K2Na(NH2)3 (P42/m): calculated and measured properties

### Volume
| source | value | notes |
|---|---|---|
| r2SCAN | 12.54 Å³/atom | calculated |
| expt. | 12.64 Å³/atom | diffraction |